crystal; space group; case; functional; remark; result; lab value
Hf2CrMn3; R-3m; +1.2% biaxial strain in the (10-10) plane; r²SCAN; doubtful; magnetic moment per atom 0.53 μ_B/atom; -
Au2CuSn; Fm-3m; at 2 GPa; LAK; -; "density of states within about 0.2 eV of the Fermi energy 0.262 states/eV per atom; avg. Fermi velocity v_F 9.467 10⁵ m/s"; -
TaTi2SiC4; P3m1, #156; -4.5% equibiaxial strain in (10-10); AM05; -; calculated E_g 0.00 eV; -
beta-quartz germania; P6222, #180; -; rev-vdW-DF2; -; calculated direct gap E_g,dir 2.929 eV; GeO2 (rutile, P42/mnm): band gap 4.68 eV (10 K, optical absorption)
TiNi2; Immm; -; SevenNet-l3i5 (machine-learned potential); "doubtful: it relaxed to a cell whose proportions differ from the given one's by over 8%; without LO-TO splitting"; ω_max(Γ) 229 1/cm; -
Pt2Si3; P63/mmc; +1% uniaxial strain along [11-20]; AM05; -; density of states within about 0.2 eV of the Fermi energy 0.293 states/eV per atom; -
UPSe; P4/nmm, #129; -; rMS-RPBEl; -; "density of states within about 0.2 eV of the Fermi energy 1.838 states/eV per atom; spin polarization ratio near the Fermi energy 83.92 %; maximum spin magnetic moment on a single atom 2.086 Bohr magnetons"; ordered moment 1.4 μB (ZrSiS type, for U)
La2Pd3CuGa4; P-4m2; -1.6% uniaxial strain along [100]; r²SCAN; -; uniaxial stress σ (positive in tension) -1.424 GPa; -
scheelite-type LuVO4; I41/a; -0.8% biaxial strain in the (001) plane; HSE; -; calculated E_g 4.32 eV; unstrained LuVO4 (I41/amd): band gap 3.8 eV (single crystal)
iridium cobalt silicide (Ir6CoSi7); P4/mmm, #123; -; r²SCAN; -; minimum optical phonon frequency ω_min at the Γ point (imaginary modes negative) -27.11 1/cm; -
Hf-Mo-Ni compound Hf5MoNi4; P4/mmm, #123; lattice fixed to that of Hf5MoRu4; GGA-PBEsol; -; bulk modulus B_0 133 GPa; -
Y-Cu-Al compound YCu4Al2; I4/mmm, #139; (001)-plane biaxial strain: -3.6%, cell clamped out of plane; PET-MAD-S 1.6 (machine-learned potential); -; "strain energy per atom 38.64 meV per atom; mean biaxial stress (tension positive) -12.80 GPa"; -
Ba6Zn2CdIn3; Immm; -; GGA-PBEsol; -; E_form -0.31 eV/atom; -
magnesium zinc cadmium telluride (Mg4Zn3CdTe8); C2, #5; -; GGA-PBEsol; -; mean atomic volume 31.4 A^3/atom; -
Ca-Sc-Zn compound CaSc2Zn6; P6/mmm, #191; -; SG4; -; E_form -0.29 eV/atom; -
iron trigallide; P42/mnm, #136; under uniaxial strain of +1.5% in the [100] direction, other dimensions fixed; AM05; -; calculated E_g 0.40 eV; -
magnesium zinc vanadium oxide (MgZnV2O6); Amm2, #38; up-up-down spin configuration; r²SCAN; -; magnetic moment per atom 0.07 μ_B/atom; -
Ta7Mo; I4/mmm; +1.5% biaxial strain in the (001) plane; r²SCAN; -; out-of-plane strain normal to (001) -1.746 %; -
Al7AsSb6; I-4m2; -; PET-OMat-S (machine-learned potential); -; "VRH shear modulus G 29.02 GPa; Young's modulus (Voigt–Reuss–Hill average) 73.13 GPa; elastic stiffness coefficient c11 94.68 GPa; elastic stiffness coefficient c12 20.13 GPa; elastic stiffness coefficient c13 37.52 GPa; elastic stiffness coefficient c33 77.06 GPa"; -
gallium aluminum phosphide (GaAl2P3); P3m1, #156; +0.8% strain applied along the [0001] axis; HSE; -; calculated direct gap E_g,dir 2.958 eV; -
ytterbium copper germanide (YbCuGe); P63/mmc, #194; -; GGA-PBEsol; doubtful; E_form -0.60 eV/atom; -
Ag-Al compound Ag8Al; I4/mmm, #139; -; GGA-PBEsol; -; E_form -0.04 eV/atom; -
sulphur trioxide; P21/c, #14; -; r2SCAN+D3(BJ); -; calculated E_g 6.14 eV; -
Ta-Nb-Co-Mo compound TaNbCo4Mo2; P-4m2, #115; +1% equibiaxial strain in (001); r²SCAN; -; "density of states within about 0.2 eV of the Fermi energy 1.298 states/eV per atom; strain energy per atom 1.371 meV per atom; mean biaxial stress (tension positive) 2.016 GPa"; -